Simulation summary

Task: estimate the r2SCAN meta-GGA result for MoNb<sub>5</sub>Ru<sub>4</sub> in No. 123.
Answer: cell volume per atom 16 Å3/atom

In experiments on unstrained NbS (P-6m2), the volume is 15.55 Å³/atom (diffraction).
Q: What does PET-OMat-S (machine-learned potential) give for NbS in P-6m2 (+1.5% uniaxial strain along [1-100])?
A: The cell volume per atom is 16 Å3/atom.

Task: estimate the MACE-MPA-0 (machine-learned potential) result for Y4SeTe5 in C2/m.
Answer: cell volume per atom 34 Å3/atom

Measurements on unstrained Ag7F31Zr6 (R-3) find a volume of 12.61 Å³/atom (diffraction).
Q: What does DFT (PBEsol) give for Ag<sub>7</sub>F<sub>31</sub>Zr<sub>6</sub> in No. 148 (uniaxially strained by +0.5% along [11-20])?
A: The cell volume per atom is 12 Å3/atom.

Q: What does r2SCAN meta-GGA give for Hg<sub>2</sub>Mn<sub>2</sub>STe<sub>3</sub> in No. 160 (remark: not the ground state)?
A: The cell volume per atom is 31 Å3/atom.

Task: estimate the DFT (PBEsol) result for Al<sub>3</sub>Fe<sub>2</sub>Mn in No. 65 (pressurized to 4 GPa).
Answer: cell volume per atom 12 Å3/atom

Task: estimate the rev-vdW-DF2 result for As<sub>2</sub>B<sub>4</sub>InP<sub>3</sub> in No. 160.
Answer: cell volume per atom 15 Å3/atom

Task: estimate the r2SCAN meta-GGA result for CuHg2InS4 in Cm (-1.2% biaxial strain in the (100) plane).
Answer: cell volume per atom 23 Å3/atom